Calculated properties

| formula | symmetry | case | theory | result | measured |
|---|---|---|---|---|---|
| Ac2NTe | P4/nmm | (001)-oriented surface | r2SCAN meta-GGA | surface energy 0.34 J/m2 | - |
| WSb2O8 | Cmcm | - | HSE06 hybrid DFT | theoretical band gap 2.38 eV | - |
| La3Mg3Ni2Cu | P-62m | - | r2SCAN meta-GGA | formation energy -0.21 eV/atom | - |
| FeRuIrGe | P21/m | (100)-oriented surface | r2SCAN meta-GGA | adsorption energy of F by r2SCAN -0.24 eV | - |
| K5Au3Hf4O12 | P-62m | - | r2SCAN meta-GGA | density 7.60 g/cm³; energy above competing phases 47 meV/atom; cohesive energy 5.54 eV/atom | - |
| CsTa3W4SnSb2 | C2/m | - | r2SCAN+rVV10 | net magnetic moment 0.00 μB/atom | - |
| TiCr2 | I4/mmm | (107)-oriented surface | r2SCAN meta-GGA | surface energy 2.24 J/m2 | - |
| sodium bismuth sulfide | I41/amd | - | r2SCAN meta-GGA | theoretical least direct gap 1.14 eV | NaBiS2 (alloy, Fm-3m): band gap 1.4 eV (nanostructure, optical absorption) |